DFT results

Formula & Space group & System & Theory & Remark & Result & experiment \\
\hline
Tl3AsSe3 & R3m & - & r²SCAN & - & lattice constant a 10.08 Å; lattice constant c 7.193 Å; density 7.282 g/cm³; mean distance to the nearest neighbour 2.733 Å & a = 9.8, c = 7.08 Å, density = 7.83 g/cm³ \\
rutile tungsten dioxide & P42/mnm, no. 136 & - & GGA-PBEsol & - & density of states within about 0.2 eV of the Fermi level 0.297 states/eV per atom & - \\
TiCr6Sn6 & Cmmm & - & GGA-PBE & - & formation energy 0.17 eV/atom & - \\
HfCrN & Cmmm & +1.12% shear strain between [100] and [001] & GGA-PBE & - & mean distance to the nearest neighbour 2.045 Å; shortest distance from Hf to its first shell of neighbours 2.220 Å; longest distance from Hf to its first shell of neighbours 2.224 Å & - \\
lutetium pyrosilicate & P21/m, no. 11 & - & r2SCAN+D3(BJ) & - & theoretical smallest direct gap 5.857 eV & Lu2Si2O7 (C2/m): optical gap = 7.15 eV (10 K, exciton peak in synchrotron VUV luminescence excitation) \\
AgMo3 & R-3m, no. 166 & - & EAM (force field) & - & Poisson's ratio (Hill average) 0.312; longitudinal speed of sound in a polycrystal 5.732 km/s; transverse speed of sound in a polycrystal 2.994 km/s; elastic Debye temperature 392.9 K & - \\
KMgYH6 & P3m1, no. 156 & - & MACE-MPA-0 (machine-learned potential) & - & lowest optical phonon at the zone centre (negative if imaginary) -700.0 cm⁻¹ & - \\
Ga6SbPSe4 & C2/m, no. 12 & - & rSCAN & - & theoretical band gap 0.00 eV & - \\
Pb3C2Ge & I-4m2 & - & PET-MAD-S 1.6 (machine-learned potential) & - & shear modulus (Hill average) 28.08 GPa; Young's modulus (Hill average) 73.28 GPa; elastic constant C11 100.8 GPa; elastic constant C12 38.52 GPa; elastic constant C13 49.14 GPa; elastic constant C33 88.02 GPa & - \\
FeO & P42/mmc & on the lattice of CuO & r²SCAN & - & density of states within about 0.2 eV of the Fermi level 0.334 states/eV per atom; mean Fermi velocity 2.467 10⁵ m/s; spin polarisation near the Fermi level -92.82 %; largest spin moment on one atom 3.684 μB & FeO (Fm-3m): ordered moment = 4.03 μB (for Fe, for the composition Fe₀.₉₉O, at 8 K, by neutron diffraction, on a powder) \\
WVSe2Te2 & P3m1 & - & r²SCAN & - & density of states within about 0.4 eV of the Fermi level 0.228 states/eV per atom; spin polarisation near the Fermi level 2.87 %; largest spin moment on one atom 1.073 μB & - \\
Sn2ZrTiO6 & Pmm2, no. 25 & - & GGA-PBE & - & density 5.428 g/cm³; mean distance to the nearest neighbour 2.004 Å; lattice constant a 3.955 Å; lattice constant b 7.842 Å; lattice constant c 4.660 Å; mean distance from the Sn site to its 4 nearest neighbours 2.403 Å & - \\
BaCaTi2O6 & Amm2 & - & r²SCAN & - & theoretical smallest direct gap 2.793 eV & - \\
chromium niobate & Cmmm, no. 65 & - & GGA-PBE & doubtful: it includes the strain energy of another functional's geometry & formation energy -2.34 eV/atom & - \\
rhombohedral BiFeO3 & R3c & +2.4% biaxial strain in the (0001) plane & PBE+U & - & net magnetic moment 0.00 μB/atom & BiFeO3 (perovskite): saturation moment per atom = 0.01 μB (in a saturating field, 5 K, weak ferromagnetism of canted antiferromagnet, epitaxial film, SQUID magnetometry) \\
Zn4HfSnO8 & P2/m, no. 10 & - & GGA-PBEsol & - & mean electron effective mass 0.24 m_e & - \\